Computed values

| compound | space group | case | experiment | theory | computed E_g (direct) [eV] |
|---|---|---|---|---|---|
| NaBiS2 | Fdd2 | (100) surface, 9.9 Å film | NaBiS2 (alloy, Fm-3m): band gap 1.4 eV (nanostructure, optical absorption) | r²SCAN | 1.151 |
| MgScGaO4 | #160 | (11-20) slab, thickness t = 6.6 Å | - | revTPSS | 3.367 |
| In5P2AsSb2 | #8 | (010) slab, thickness t = 4.4 Å | - | r²SCAN | 1.806 |
| SnGe2S3Se3 | P31m | sheet, 1 layer | - | LDA | 0.742 |